{"compound": "ScCuNaCl5", "space_group": "C2/c, monoclinic", "method": "HSE06", "calculated energy band gap [eV]": 3.2}
{"compound": "SiP", "space_group": "C2/m", "method": "HSE06", "calculated energy band gap [eV]": 1.6, "experimental value": "SiP (Cmc21): band gap = 1.71 eV"}
{"compound": "Zr", "space_group": "R-3m", "method": "r2SCAN", "calculated energy band gap [eV]": 0.0, "experimental value": "Zr (hexagonal, P63/mmc): band gap = 0 eV (a metal, no gap)"}
{"compound": "Cd4MnSeS4", "space_group": "I-4", "method": "HSE06", "calculated energy band gap [eV]": 2.2}
{"compound": "MoBa2O5", "space_group": "Pna2_1, orthorhombic", "method": "HSE06", "calculated energy band gap [eV]": 4.2}
{"compound": "Co2Te2BrCl", "space_group": "Pmm2, orthorhombic", "method": "HSE06", "calculated energy band gap [eV]": 0.0}
{"compound": "Rb2CeAc2O6", "space_group": "C2/m", "method": "HSE06", "calculated energy band gap [eV]": 4.2}
{"compound": "WNa2Te4O12", "space_group": "C2/c, monoclinic", "method": "r2SCAN", "calculated energy band gap [eV]": 3.4}
{"compound": "Al2NaKBr8", "space_group": "R-3, rhombohedral", "method": "HSE06", "calculated energy band gap [eV]": 5.5}
{"compound": "C16H13ClN2O3", "space_group": "Cc, monoclinic", "method": "r2SCAN+rVV10", "calculated energy band gap [eV]": 2.5}
{"compound": "Ag2Mg3Sc", "space_group": "P6_3/mmc, hexagonal", "method": "r2SCAN", "calculated energy band gap [eV]": 0.0}
{"compound": "Co3NiTlO8", "space_group": "C2/m, monoclinic", "method": "r2SCAN+U", "calculated energy band gap [eV]": 0.2}
{"compound": "BaO", "space_group": "P6_3/mmc, hexagonal", "method": "HSE06", "calculated energy band gap [eV]": 3.5, "experimental value": "BaO (rocksalt, Fm-3m): band gap = 4.0 eV"}
{"compound": "C15H18N4", "space_group": "P-1", "method": "HSE06", "calculated energy band gap [eV]": 2.3}
{"compound": "Ga2Rb2Se3", "space_group": "C2/m, monoclinic", "method": "r2SCAN+rVV10", "calculated energy band gap [eV]": 1.6}
{"compound": "V3S5", "space_group": "P-1, triclinic", "method": "HSE06", "calculated energy band gap [eV]": 0.0}